First-principles data

Formula	Space group	Case	Theory	Remark	Result	measured
tetragonal Na<sub>2</sub>TaNbO<sub>6</sub>	No. 123	-	r²SCAN	-	volume 12.5 Å³ per atom	-
Sc<sub>2</sub>SeTe<sub>2</sub>	-	ultrathin sheet, +2.4% in-plane uniaxial strain perpendicular to the shortest lattice vector, other dimensions fixed	PBEsol	-	hole mass (harmonic mean over directions) 0.174 m_e; energy relative to the unstrained cell 3.478 meV/atom; uniaxial stress, positive in tension 1.716 N/m	-
hexagonal BN	-	-	non-SCC DFTB+LJ (tight binding)	-	electron effective mass 0.57 electron masses	-
A15 V<sub>3</sub>Ge	-	-	LDA	-	volume 12.7 Å³ per atom	volume = 13.61 Å³/atom (diffraction)
tetragonal RbLaSn<sub>2</sub>O<sub>6</sub>	No. 123	-	RPBE	-	volume 14.6 Å³ per atom	-
monoclinic Ti<sub>5</sub>S<sub>8</sub>	No. 12	-	revPBE	-	density of states within about 0.4 eV of the Fermi level 0.582 states/eV per atom	-
tetragonal KLaSn<sub>2</sub>S<sub>6</sub>	No. 123	-	WC	-	density of states within about 0.2 eV of the Fermi level 0.194 states/eV per atom	-
orthorhombic As<sub>4</sub>S<sub>4</sub>TeSe	No. 44	+3% [100] uniaxial strain, lateral dimensions fixed	LDA	doubtful: it relaxed to a cell whose proportions differ from the given one's by over 8%	energy relative to the unstrained cell 6.371 meV/atom; uniaxial stress, positive in tension 2.739 GPa	-
monoclinic Ba<sub>2</sub>LaNbO<sub>6</sub>	No. 12	-	r²SCAN	-	lattice constant a 10.53 Å; lattice constant b 6.092 Å; lattice constant c 6.171 Å; density 6.180 g/cm³; mean distance to the nearest neighbour 2.181 Å; β of the conventional cell 125.1 °	-
orthorhombic In<sub>3</sub>PAs<sub>2</sub>	No. 44	-	SevenNet-l3i5 (machine-learned potential)	-	bulk modulus 50 GPa	-
hexagonal CdSe	-	-	PBE	-	volume 29.8 Å³ per atom	volume = 28.05 Å³/atom (diffraction)
CdI2-type NiO<sub>2</sub>	-	+1.5% (0001) biaxial strain	PBE+D3(BJ)	-	lowest optical phonon at the zone centre (negative if imaginary) 470.7 cm⁻¹	-